Calculated properties

crystal, space group, case, functional, mean atomic volume [Å³/atom], measured
lithium pertechnetate, Cmcm, -, r²SCAN, 13, -
NiAl₆, P2/m, non-spin-polarized, r²SCAN, 16, -
SrC₃, C2/m, -, r2SCAN+rVV10, 15, -
ScPt₂Ga₄, R3̄m, -, PBEsol, 16, -
ScMoF₆, Fm3̄m, -, r²SCAN, 17, -
Co₃Bi, P3̄, -, r2SCAN+rVV10, 17, -
SrFe₂O₅, Pmc2₁, -, r2SCAN+U, 14, -
MnPd₄Ag, P4/mmm, -, r²SCAN, 15, -
Mg₄HgO₅, C2/m, -, r2SCAN+rVV10, 11, -
Co₂Rh₄Be₃Al₂, R3̄m, -, r²SCAN, 12, -
Cu2MoO5, Cmce, -, r2SCAN+U, 14, -
manganese(II) fluoride, P3̄1m, -, r2SCAN+U, 13, MnF2 (P42/mnm): volume = 13.11 Å³/atom (diffraction)
Hf2ON2, Cmc21, -, HSE06, 20, -
MgNiFeRuO6, R3, -, r²SCAN, 10, -
Bi2InTe3, P3m1, -, r2SCAN+rVV10, 35, -
Zn₂InO₄, P1̄, -, r2SCAN+rVV10, 13, -